First-principles data

Q: What does revPBE+D3 give for magnesium aluminate spinel [Fd-3m]?
A: The isotropic modulus of rigidity is 97.1 GPa, the isotropic modulus of elasticity E is 249 GPa, the isotropic Poisson's ratio is 0.280, the elastic modulus C11 is 260 GPa, the elastic modulus C12 is 152 GPa and the elastic modulus C13 is 152 GPa.
In experiments on it, the shear modulus is 107 GPa (cubic, 293 K, polycrystal average from single-crystal data), the Young's modulus is 238 GPa (spinel, ceramic, 5% porosity), the Poisson's ratio is 0.26 (spinel, polycrystal), the C11 is 282.9 GPa (spinel, single crystal, 298 K, adiabatic, synthetic crystal, ultrasonic pulse-echo-overlap) and the C12 is 155.4 GPa (cubic, single crystal, 298 K).

Task: estimate the rev-vdW-DF2 result for half-Heusler ErPdSb.
Answer: isotropic modulus of rigidity 46.2 GPa, isotropic modulus of elasticity E 120 GPa, isotropic Poisson's ratio 0.294, elastic modulus C11 152 GPa, elastic modulus C12 69.5 GPa and elastic modulus C13 69.5 GPa
When it is measured, the Young's modulus is 123 GPa (half-Heusler, polycrystal, PEM).

Q: What does revPBE+D3 give for manganese aluminate spinel [Fd-3m] (remark: D3 may have made this false)?
A: The length of lattice vector a is 8.207 angstrom.
Experimentally, MnAl2O4 (Fd-3m) has a = 8.28 Å (spinel).

Task: estimate the SCAN result for A15 Mo3Ga.
Answer: length of lattice vector a 4.929 angstrom
Measurements on Mo3Ga (Pm-3n) find a = 4.932 Å (cubic).

Q: What does HSE06 give for LiFePO4 [Pnma]?
A: The volume is 10 Å³/atom.
In the lab, it shows a volume of 10.41 Å³/atom (diffraction).

Task: estimate the HSE06 result for RbPb2Br5 [I4/mcm].
Answer: ΔHf -1.3 eV atom⁻¹

Q: What does revTPSS give for barium zinc fluoride [Cmc2_1]?
A: The length of lattice vector a is 4.202 angstrom, the b-axis lattice constant is 14.707 angstrom and the lattice parameter c is 5.888 angstrom.
Measurements on it find a = 4.197, b = 14.551, c = 5.842 Å (200 K, diffraction, on the paper's own axes).

Q: What does rev-vdW-DF2 give for spinel Sn3N4 [Fd-3m]?
A: The elastic modulus C33 is 249 GPa, the elastic modulus C44 is 126 GPa and the elastic modulus C66 is 126 GPa.

Q: What does LDA give for barium nickel tantalate [P-3m1]?
A: The ion-clamped dielectric constant is 5.79.

Q: What does rev-vdW-DF2 give for manganese phosphorus trisulfide [C2/m]?
A: The calculated direct band gap is 1.12 eV.
In the lab, it shows an optical gap of 3.0 eV (monoclinic).

Task: estimate the HSEsol result for Hf3Si2 [P4/mbm].
Answer: length of lattice vector a 6.961 angstrom and lattice parameter c 3.651 angstrom
In the lab, it shows a = 6.982 Å (powder, Debye-Scherrer X-ray diffraction).

Q: What does r2SCAN+D4 give for hexagonal cerium(III) oxide?
A: The calculated direct band gap is 0.50 eV.
In experiments on Ce2O3 (P-3m1), the band gap is 2.4 eV (optical measurement).

Q: What does r2SCAN+rVV10 give for xenotime YPO4 [I41/amd]?
A: The volume is 12 Å³/atom.
In experiments on YPO4 (I41/amd), the volume is 11.87 Å³/atom (diffraction).

Q: What does r2SCAN+rVV10 give for iodine monochloride [P2_1/c]?
A: The ΔHf is -0.3 eV atom⁻¹.
In experiments on it, the formation enthalpy is -8.44 kcal/mol (α, 298 K).

Task: estimate the PBE result for antimony telluroiodide [C2/m].
Answer: length of lattice vector a 15.062 angstrom, b-axis lattice constant 4.302 angstrom, lattice parameter c 9.821 angstrom and angle between the a and c axes 131.43 deg
Measurements on SbTeI (C2/m) find a = 13.698, b = 4.229, c = 9.191 Å (monoclinic, single crystal, single-crystal XRD, on the paper's own axes).

Q: What does optB88-vdW give for bcc tungsten?
A: The length of lattice vector a is 3.181 angstrom.
Experimentally, W (Im-3m) has a = 3.158 Å (bcc, 298 K).